Simulation summary

- orthorhombic ordered Sn₀.₅Ge₀.₅O₂ (100) (Cmmm), 6.5 Å thin film: HSE06@PBE IP 9.54 eV
- monoclinic IrPtSi₂ (010) (P2₁/m), 7.1 Å thin film: SCAN (remark: doubtful: it includes the strain energy of another functional's geometry) surface energy 2.15 J m⁻²
- tetragonal GaInTe₅ (I-4): RPBE calculated electronic band gap 0.91 eV
- tetragonal Ba₂O₆SnZr (P4/mmm), neutral O-site vacancy (next to 2 Zr), supercell of 30 atoms: LAK calculated largest energy gap near the Fermi level 3.025 eV, calculated E_gap (HOMO-LUMO) 0.000 eV; vs measured: undoped BaZr0.5Sn0.5O3 (alloy, Pm-3m): band gap = 4.2 eV (UV-vis diffuse reflectance at room temperature)